Calculated properties

formula  symmetry  method  V/N [Å^3/atom]  measured
trigonal Hg1 Ni2 Te3  P3̄m1  r2SCAN+rVV10  22.4  -
tetragonal ordered K₀.₂Li₀.₈Br  I4̄  r2SCAN  28.4  -
SrCaMgAg  F-43m  r2SCAN  30.5  -
tetragonal Br2 O2 Rb4  I4/mmm  r2SCAN+rVV10  31.9  -
In2TeCl6  Fm-3m  r2SCAN+rVV10  27.8  -
tetragonal Ag1 Lu1 Se2  P4̄2₁m  r2SCAN+D4  23.2  -
orthorhombic Ca1 O3 Se1  Pnma  PBE  15.0  -
orthorhombic Cl4 Mn1 Zn1  Fdd2  r2SCAN+U  21.7  -
monoclinic As4 K2 Mn3 Sn1  Cm  r2SCAN+rVV10  24.6  -
triclinic Cl10 Ni1 Y6  P1̄  r2SCAN+rVV10  26.7  -
vacancy-ordered double perovskite Cs₂TeI₆  -  HSEsol  43.8  -
tetragonal Al4 Cu1 Sb5 Zn1  I4̄  r2SCAN  26.9  -
orthorhombic Ge1 Hf3 O8  Pca2₁  HSE06  10.8  -
tetragonal O5 Sb2  I4̄  r2SCAN  17.8  O5 Sb2 (C2/c): volume = 11.37 Å³/atom (diffraction)
Cr3V2O10  Cm  r2SCAN+U  9.8  -
FeNiGa2  Fm-3m  r2SCAN  12.2  -
CsAuGa  Cmce  r2SCAN  39.2  -
orthorhombic Na2 Si5 Sr3  Cmcm  PBE  26.5  -
trigonal O3 Rb2 Se2  P3̄m1  r2SCAN  23.8  -
orthorhombic Bi1 La1 Mn2 O6  Imm2  PBE  12.2  -
orthorhombic Cr3 O8 V1  Immm  r2SCAN  9.5  -
CaY2Te2S2  R-3m  PBE  29.4  -
Li8Ta8OS15  P3m1  r2SCAN  15.4  -
cubic Ba2 F6 Mg1  Fm3̄m  r2SCAN0  14.6  -